crystal  symmetry  functional  compression modulus [GPa]  expt.
CeLiF₅  I4₁/a, #88  r2SCAN+rVV10  72  -
chalcopyrite magnesium silicon phosphide  -  r2SCAN+rVV10  80  -
olivine LiFeAsO4  Pnma  r2SCAN+U  90  -
Y3Sc2Ga3O12  Ia-3d  DFT-r2SCAN  164  -
TiGe  Pnma, #62  DFT-r2SCAN  136  -
Ti4V3  R-3m  DFT-r2SCAN  112  -
zinc aluminate spinel  -  r2SCAN+U  213  bulk modulus 201.7 GPa (normal spinel, high-pressure powder X-ray diffraction)
InPbO₂  R3̄m, #166  DFT-r2SCAN  116  -